Simulation summary

Q: What does HSE06@PBE give for a Sn-for-Si substitution in chalcopyrite magnesium silicon arsenide (substituted fraction x = 1/8)?
A: The calculated largest E_g near the Fermi energy is 1.841 eV and the calculated electronic gap between occupied and empty levels is 1.841 eV.
In experiments on undoped MgSiAs2 (I-42d), the band gap is 1.83 eV.

Task: estimate the hybrid DFT (HSE06) result for cubic barium zirconate in Pm-3m.
Answer: calculated largest E_g near the Fermi energy 4.750 eV and calculated electronic gap between occupied and empty levels 4.750 eV
In the lab, BaZrO3 (Pm-3m) shows a band gap of 4.97 eV (powder, 295 K, diffuse reflectance).

Task: estimate the hybrid DFT (HSE06) result for rhombohedral Li6SbAs in R-3m.
Answer: calculated largest E_g near the Fermi energy 1.408 eV and calculated electronic gap between occupied and empty levels 1.408 eV

Task: estimate the SCAN result for monoclinic SnSi2O6 in C2.
Answer: calculated largest E_g near the Fermi energy 3.922 eV and calculated electronic gap between occupied and empty levels 3.922 eV

Q: What does HSE06@PBE give for tetragonal sodium potassium chloride NaKCl2 in P4/mmm?
A: The calculated largest E_g near the Fermi energy is 6.068 eV and the calculated electronic gap between occupied and empty levels is 6.068 eV.

Q: What does DFT (r2SCAN) give for a Sn-for-Zn substitution (site 2 of 3) in monoclinic magnesium zinc oxide MgZn3O4 in Cm (substituted fraction x = 1/12)?
A: The calculated largest E_g near the Fermi energy is 0.778 eV and the calculated electronic gap between occupied and empty levels is 0.551 eV.
When MgZn3O4 (alloy, P63mc) is measured, the band gap is 3.83 eV (film, optical absorption).

Task: estimate the HSE06@PBE result for a P-for-O substitution (site 1 of 2) in rhombohedral gallium aluminum oxide GaAlO3 in R32 (substituted fraction x = 1/24) (remark: doubtful).
Answer: calculated largest E_g near the Fermi energy 1.851 eV
As measured, GaAlO3 (alloy, R-3c) has a band gap of 6.45 eV (film, XPS energy-loss onset).

Q: What does hybrid DFT (HSE06) give for rhombohedral cesium iodate (CsIO3) in R3m?
A: The calculated largest E_g near the Fermi energy is 4.293 eV and the calculated electronic gap between occupied and empty levels is 4.293 eV.
Experimentally, CsIO3 (R3m) has a band gap of 4.2 eV (powder).

Q: What does DFT-LDA give for a neutral vacancy on the O sublattice (next to 1 Au, 1 Cr and 1 V) in monoclinic gold chromium vanadium oxide AuCrV2O7 in C2 (supercell size: 33 atoms)?
A: The calculated largest E_g near the Fermi energy is 0.475 eV and the calculated electronic gap between occupied and empty levels is 0.475 eV.

Q: What does hybrid DFT (HSE06) give for a Na-for-Ag substitution (site 2 of 3) in monoclinic silver copper oxide Ag3Cu5O4 in P2/m (substituted fraction x = 1/6)?
A: The calculated largest E_g near the Fermi energy is 1.752 eV and the calculated electronic gap between occupied and empty levels is 1.752 eV.

Task: estimate the HSEsol result for a neutral vacancy on the Mo sublattice in hexagonal tungsten molybdenum selenide WMoSe4 in P-6m2 (supercell size: 24 atoms).
Answer: calculated largest E_g near the Fermi energy 0.509 eV and calculated electronic gap between occupied and empty levels 0.190 eV
As measured, Mo0.5W0.5Se2 (monolayer, P63/mmc) has an optical gap of 1.65 eV (monolayer, 12 K, photoluminescence).

Q: What does DFT (PBE) give for a neutral Al vacancy (site 2 of 2) in AlF3 in Cmcm (24-atom cell)?
A: The calculated largest E_g near the Fermi energy is 6.630 eV and the calculated electronic gap between occupied and empty levels is 0.000 eV.
As measured, undoped AlF3 (R-3c) has a band gap of 11.0 eV (approximate value).